DFT results

HISS run on tetragonal BaRhCoSn₂ (P4/nmm) finished: theoretical band gap = 0.0 eV
HSE06 run on orthorhombic Sc₂S₂Te (Immm), biaxially strained by -1.5% in the (001) plane finished: theoretical band gap = 1.5 eV
PBEsol run on tetragonal MnAu₄Mg₃ (I4/mmm), biaxially strained by +2.25% in the (001) plane finished: theoretical band gap = 0.0 eV
HSE06 run on orthorhombic Mg₅TeSe₄ (Immm), biaxially strained by +1% in the (100) plane finished: theoretical band gap = 1.5 eV
HSE06+D3(BJ) run on orthorhombic CI₃F (Pnma), pressure: 3 GPa finished: theoretical band gap = 2.6 eV
HSE06 run on rhombohedral B₇As₃Sb₄ (R3) (remark: doubtful: the k-points may have missed a band edge, or a crossing of bands) finished: theoretical band gap = 1.6 eV
PBE0 run on monoclinic In₆S₇ (P2₁/m) finished: theoretical band gap = 1.4 eV [measured: band gap 0.64 eV (single crystal, electrical conductivity and Hall coefficient against temperature)]
r2SCAN run on TlPbI3 (Cmcm), +2.4% biaxial strain in the (001) plane finished: theoretical band gap = 2.5 eV [measured: unstrained TlPbI3 (Cmcm): band gap 2.3 eV]
r2SCAN run on SrHfSb2 (R-3m) finished: theoretical band gap = 0.0 eV
HSE06 run on trigonal W₂Ti₂S₃Te₅ (P3m1) finished: theoretical band gap = 0.0 eV
PBEsol run on rhombohedral Y₃O (R-3c) finished: theoretical band gap = 0.0 eV
CAM-B3LYP run on trigonal GaAs₅Se₆Te₃ (P3m1) finished: theoretical band gap = 3.0 eV